formula	space group	system	method	remark	calculated band gap Eg [eV]	experimental value
Pt3Ir2PdNi6	Pmm2	-	HSEsol	-	0.00	-
La2AgAuSn4	Amm2	on the lattice of La2AgAuGa4	HSE06	-	0.00	-
copper mercury scandium telluride CuHgScTe3	Cm	-	M06-SX	-	1.82	-
magnesium aluminum silicide Mg2AlSi2	Immm	-	GAM	doubtful: it relaxed to a cell whose proportions differ from the given one's by over 8%	0.00	-
intermetallic NbRu2Mg	Fm-3m	-	HSE12	-	0.00	-
LaY2RhPd2Al3	Amm2	uniaxial strain ε = +1.5% along [001]	OFR2	-	0.00	-
MgZnO2	P3m1	+3% uniaxial strain along [11-20]	GW (G0W0 from PBE)	-	3.43	Mg0.5Zn0.5O (alloy): band gap 4.5 eV (film, metastable solid solution)
BiSb3S3Te3	Pm	-	r2SCAN+D3(BJ)	-	0.25	-
Ge6SSe4Te	Cm	at 3 GPa	PBEsol	-	0.00	-
CH3N3O2Se	P-1	biaxially strained by +1.6% in the (010) plane, cell otherwise fixed	HSE06+D3	-	5.14	-
SrCa3Zn2N2As2	Pm	-	r2SCAN	-	1.03	-
nickel copper antimonide Ni5CuSb2	R-3m	-	HSE06	-	0.00	-
Sn3Ge2SiN8	R3m	under uniaxial strain of +1% in the [1-100] direction, other dimensions fixed	BEEF-vdW	-	0.78	-
manganese phosphide Mn3P	I-4	under uniaxial strain of +1.6% in the [001] direction, other dimensions fixed	PBEsol	doubtful	0.00	unstrained Mn3P (I-4): band gap 0 eV (a metal, no gap)
V15Co	Cmmm	-	PBEsol	-	0.00	-
lanthanum ruthenium lead silicide LaRuPbSi	P21/m	-	HSE06	-	0.00	-